{"compound": "orthorhombic NdTi3Sb4", "space_group": "Fmmm", "method": "DFT-PBE", "incompressibility [GPa]": 78}
{"compound": "orthorhombic Sc2TiB5", "space_group": "Cmcm", "method": "DFT-PBE", "incompressibility [GPa]": 196}
{"compound": "rhombohedral Hf2Al4C5", "space_group": "R-3m", "method": "DFT (r2SCAN)", "incompressibility [GPa]": 198}
{"compound": "monoclinic AgAuS", "space_group": "C2/m", "method": "r²SCAN+rVV10", "incompressibility [GPa]": 47}
{"compound": "orthorhombic RbBi2CuTe4", "space_group": "Cmcm", "method": "r²SCAN+rVV10", "incompressibility [GPa]": 34}
{"compound": "orthorhombic BaVN2Br", "space_group": "C2221", "method": "r²SCAN+rVV10", "incompressibility [GPa]": 60}
{"compound": "Cs2GeTeO6", "space_group": "P-31c", "method": "r²SCAN+rVV10", "incompressibility [GPa]": 34}
{"compound": "rhombohedral Hf2VW3", "space_group": "R-3m", "method": "DFT-PBE", "incompressibility [GPa]": 206}
{"compound": "double perovskite Gd2ZnTiO6", "method": "DFT (r2SCAN)", "incompressibility [GPa]": 183}
{"compound": "tetragonal EuCo2As2", "space_group": "I4/mmm", "experiment": "bulk modulus 48 GPa (powder, synchrotron XRD in a diamond anvil cell)", "method": "DFT (r2SCAN)", "incompressibility [GPa]": 86}
{"compound": "orthorhombic W2NiBeSi2", "space_group": "Cmcm", "method": "DFT (r2SCAN)", "incompressibility [GPa]": 269}
{"compound": "rhombohedral RhIrZn2", "space_group": "R-3m", "method": "DFT (r2SCAN)", "incompressibility [GPa]": 212}
{"compound": "tetragonal Mo5B3", "space_group": "I4/mcm", "system": "spin-unpolarized", "method": "DFT (r2SCAN)", "incompressibility [GPa]": 310}
{"compound": "MgWRh6", "space_group": "Fm-3m", "method": "DFT (r2SCAN)", "incompressibility [GPa]": 256}
{"compound": "Na2UTiO6", "space_group": "P21/c", "method": "DFT (r2SCAN)", "incompressibility [GPa]": 114}
{"compound": "Ba2P7I", "space_group": "P21/m", "method": "DFT (r2SCAN)", "incompressibility [GPa]": 29}